Simulation summary

With r2SCAN meta-GGA, we obtain for the (100) facet of tetragonal Zr$_{5}$VSb$_{2}$ in I4/mcm, #140 a surface energy of 1.26 J m⁻².

Calculations on the (101) facet of orthorhombic Na$_{3}$Ag$_{4}$Sb$_{4}$ in Immm, #71 with r²SCAN+rVV10 yield a work function φ of 3.45 eV.

Calculations on LaMg2Bi2 in P-3m1 with r2SCAN meta-GGA yield a ratio of the second-largest to the largest principal plasma energy of 1, a solar absorptivity of a planar surface of 59 %, a visible light transmission (VLT) at 10 nm film thickness of 29 %, a quasi-static Q$_{LSPR}$ (−ε$_{1}$/ε$_{2}$) at 633 nm of 0.00, a reflectance at 633 nm of 41 % and an absolute reflectance anisotropy between polarizations at 633 nm of 8 points.

With r2SCAN meta-GGA, we obtain for monoclinic K$_{2}$Ba$_{2}$O$_{3}$ in C2/m, #12 a modulus of rigidity (G) of 16 GPa and an elastic modulus (E) of 42 GPa.

Calculations on tetragonal Y$_{4}$InSe$_{3}$ in I4/mmm, #139 with r2SCAN meta-GGA yield an electron-phonon resistivity at room temperature along the direction of highest conductivity of 29.67 μΩ·cm.

Calculations on the (102) facet of anti-ThCr2Si2-type Er$_{2}$BiO$_{2}$ with r2SCAN meta-GGA yield a work function φ of 3.63 eV.

With HISS, we obtain for trigonal GaGeS$_{3}$ in P$\bar{3}$1m, #162 a calculated E$_{g}$ (HISS) of 2.34 eV and an offset of the lowest direct gap above the band gap calculated with HISS of 0.69 eV.

Calculations on BaGe2O5 in Cmce with r²SCAN+rVV10 yield a modulus of rigidity (G) of 67 GPa and an elastic modulus (E) of 171 GPa.

Calculations on Hg2ZnS3 in Cmc21 with r²SCAN+rVV10 yield an average volume per atom of 23.3 Å3/atom.

With r2SCAN meta-GGA, we obtain for rhombohedral La$_{2}$PSe in R$\bar{3}$m, #166 an absolute reflectance anisotropy between polarizations at 633 nm of 0 points, a mean imaginary relative permittivity ε″ due to interband transitions in the 800–2500 nm range of 3.3, a mean absorption cross section per unit volume of a small sphere in water at wavelengths from 700 to 1350 nm of 23.2 μm² per μm³ and a mean absorption cross section per unit volume of a small sphere in water at wavelengths from 400 to 700 nm of 8.3 μm² per μm³.

Calculations on rhombohedral Ca$_{3}$SnTe$_{4}$ in R$\bar{3}$m, #166 with r²SCAN+rVV10 yield an average volume per atom of 32.1 Å3/atom.

Calculations on rhombohedral Sr$_{6}$CdZr(BO$_{3}$)$_{6}$ in R$\bar{3}$, #148 with r2SCAN meta-GGA yield a modulus of rigidity (G) of 41 GPa and an elastic modulus (E) of 105 GPa.

With r²SCAN+rVV10, we obtain for tetragonal Hf$_{3}$Si$_{2}$ in P4/mbm, #127 a volumetric mass density of 11.04 g/cm^3, an energy above the lowest-energy combination of other phases of -22 meV/atom, a cohesive energy of 6.80 eV atom⁻¹ and a N(E$_{F}$) of 0.64 per eV per atom. When it is measured, the density is 10.92 g/cm³ (U3Si2 type).

With r2SCAN meta-GGA, we obtain for orthorhombic LaRhCu in Pnma, #62 a volumetric mass density of 8.65 g/cm^3, an energy above the lowest-energy combination of other phases of 85 meV/atom, a cohesive energy of 4.90 eV atom⁻¹ and a N(E$_{F}$) of 0.38 per eV per atom.

Calculations on orthorhombic CaCo$_{2}$Mn$_{2}$O$_{8}$ in Imm2, #44 with Boltzmann equation in r²SCAN+U (remark: without scattering by spins) yield a κ$_{lat}$ anisotropy ratio (max/min) at room temperature from BTE calculations using r2SCAN with a Hubbard U correction of 1.28, a lowest directional κ$_{L}$ at room temperature (r2SCAN+U, phonon BTE) of 9.83 W/(m·K), a r2SCAN+U BTE lattice thermal conductivity κ$_{lat}$ at room temperature, averaged over x, y and z of 10.84 W/(m·K) and an average lattice thermal conductivity at room temperature for a grain size of 20 nm (r2SCAN+U) of 4.32 W/(m·K).

Calculations on cubic Mg$_{3}$Pd$_{4}$Bi in Im$\bar{3}$m, #229 with r2SCAN meta-GGA yield a heat of formation of -0.56 eV atom⁻¹.

With DFT (PBEsol), we obtain for tetragonal Sc$_{4}$Zn in I4/mmm, #139 (wavelength: 633, thickness: 10) a mean absorption cross section per unit volume of a small sphere in water at wavelengths from 400 to 700 nm of 20.5 μm² per μm³, a mean absorption cross section per unit volume of a small sphere in water at wavelengths from 700 to 1350 nm of 7.3 μm² per μm³ and a mean imaginary relative permittivity ε″ due to interband transitions in the 800–2500 nm range of 34.4.

Calculations on stannite-type Cu$_{2}$HgGeS$_{4}$ with r2SCAN meta-GGA yield a heat of formation of -0.38 eV atom⁻¹.

With r2SCAN meta-GGA, we obtain for Y2Ge2O7 in P41212 an average volume per atom of 13.2 Å3/atom. In the lab, it shows a volume of 13.02 Å³/atom (diffraction).

Calculations on monoclinic Li$_{5}$Fe$_{5}$Cr$_{2}$O$_{12}$ in C2, #5 with r²SCAN+U (remark: without LO-TO splitting) yield a highest optical phonon frequency at Γ of 640 cm^-1.

With r²SCAN+rVV10, we obtain for Ba3ThSe7 in Imm2 a bulk modulus of 44 GPa.

Calculations on Li2CoIn8 in P4/mmm with r2SCAN meta-GGA yield a maximum magnetic moment on an individual atom of 0.80 Bohr magnetons, a saturation magnetization of 0.00 T, a magnitude of the spin polarization at the Fermi level of 0.00 % and a FM stabilisation energy against the most favourable competing order of -10 meV per magnetic atom.

With r²SCAN+rVV10, we obtain for monoclinic LaCu$_{2}$In$_{2}$ in C2/m, #12 a heat of formation of -0.38 eV atom⁻¹.

With r2SCAN meta-GGA, we obtain for AgCo4GaSe8 in F-43m a modulus of rigidity (G) of 41 GPa and an elastic modulus (E) of 108 GPa.

With r2SCAN meta-GGA, we obtain for monoclinic ZnSeO$_{3}$·H$_{2}$O in P2$_{1}$/c, #14 a bulk modulus of 24 GPa.

Calculations on orthorhombic ZnSnAsP in I2$_{1}$2$_{1}$2$_{1}$, #24 (temperature: 300, mass of: Zn, mass: 24.3) with Boltzmann equation in r²SCAN+rVV10, with Zn's mass set to 24.3 yield a directionally averaged κ$_{L}$ at room temperature from the r2SCAN phonon BTE with one element's mass altered of 18.04 W/(m·K), a largest eigenvalue of κ$_{lat}$ (r2SCAN, phonon BTE, T = 300 K, one element's mass altered) of 18.95 W/(m·K), a lattice thermal conductivity along the least conductive direction at room temperature (BTE, r2SCAN, one element's atomic mass modified) of 16.91 W/(m·K), a lattice thermal conductivity anisotropy κ$_{max}$/κ$_{min}$ at room temperature with one element's mass changed (BTE, r2SCAN) of 1.12, a r2SCAN BTE isotope-pure κ$_{ph}$ at room temperature, averaged over directions, with one element assigned a different mass of 18.83 W/(m·K) and a mean phonon Γ/ω at room temperature (r2SCAN BTE, atomic mass of one species altered) of 0.80 %.

Calculations on hexagonal Sc$_{10}$In$_{3}$Te$_{3}$ in P$\bar{6}$2m, #189 with r2SCAN meta-GGA yield an average volume per atom of 23.2 Å3/atom.

Calculations on hexagonal Os$_{7}$B$_{3}$ in P6$_{3}$mc, #186 with the Boltzmann equation for a metal (r²SCAN, scaled by Ziman's formula, with PBEsol's spin-orbit correction) yield a phonon-limited resistivity at 77 K from the Ziman formula (r2SCAN, including any spin-orbit correction) of 30.46 μΩ·cm.

With r²SCAN+rVV10, we obtain for Sr3AlP3 in Cmce an average volume per atom of 26.5 Å3/atom.

With r2SCAN meta-GGA, we obtain for trigonal NbMoGaC in P$\bar{3}$m1, #164 a heat of formation of -0.37 eV atom⁻¹.

Calculations on orthorhombic LaGeBi in Cmcm, #63 with r²SCAN+rVV10 yield a magnetization M of 0.00 μB per atom.

Calculations on orthorhombic In$_{3}$SbTe$_{2}$ in Immm, #71 with r²SCAN, with independent particles yield a thin-film extinction coefficient (k) at λ = 193 nm of 1.88 and an index of refraction of the film at 193 nm of 1.23.